Simulation summary

Ca₂CdNSb (space group No. 123); DFT-HSE06; average DOS within approximately ±0.2 eV of the Fermi level 0.058 states/eV per atom; G_Hill 48.61 GPa; VRH-averaged elastic modulus E 117.4 GPa; second-order elastic constant C11 126.3 GPa; second-order elastic constant C12 23.44 GPa; second-order elastic constant C13 43.79 GPa
HgSnSe (space group No. 67), (001) biaxial strain, ε = +2%; r2SCAN+rVV10 (remark: doubtful); energy difference ΔE with respect to the unstrained lattice 7.413 meV atom⁻¹
SO₃ (space group No. 14), (010) biaxial strain, ε = +2%; HSE06+D3(BJ); mean atomic volume 14 Å³/atom [measured: unstrained SO3 (P21/c): volume = 13.78 Å³/atom (diffraction)]
AuFeI₄ (space group No. 82), in the unit cell of AgFeI₄; DFT-PBEsol (remark: without LO-TO splitting); highest phonon wavenumber at q = 0 (without LO–TO splitting) 227 cm⁻¹
SrLu₂S₄ (space group No. 227); MACE-MPA-0 (machine-learned potential); heat of formation -2.1 eV/atom
ScAlCl6 (space group C2), on the lattice of YAlCl6; rVV10; lowest zone-center optical phonon frequency (negative if imaginary) 81.54 cm⁻¹
LaPO₃ (space group No. 160); DFT-r2SCAN (remark: doubtful); conduction-band effective mass 2.73 mₑ
SrNiO3 (space group Pm-3m); HSE12s (remark: doubtful); net spin moment 0.0 μB per atom
B₄N₃P (space group No. 8), (001) biaxial strain, ε = -0.5%; evGW0@r2SCAN; theoretical min. direct gap 2.184 eV
CaPbMo2O8 (space group I-4); DFT-PBEsol; vL (polycrystal) 4.547 km/s; polycrystalline transverse sound velocity 2.322 km/s; Debye temperature from elastic constants 323.1 K
CaSnO₂S (space group No. 99); SevenNet-l3i5 (machine-learned potential); heat of formation -1.8 eV/atom
Mg₆SSe₅ (space group No. 12); DFT-r2SCAN; mean atomic volume 20 Å³/atom
Mg3La (space group Fm-3m); MACE-MPA-0 (machine-learned potential); mean atomic volume 26 Å³/atom [measured: volume = 26.29 Å³/atom (diffraction)]
SnGe (space group P3m1), at 4.5 GPa; DFT-PBEsol; lowest zone-center optical phonon frequency (negative if imaginary) 26.99 cm⁻¹
GdTi₂Mn₃ (space group No. 123); DFT-PBEsol (remark: not the ground state); net spin moment 1.8 μB per atom
LaPtCu₄ (space group No. 216); DFT (LDA); mean atomic volume 14 Å³/atom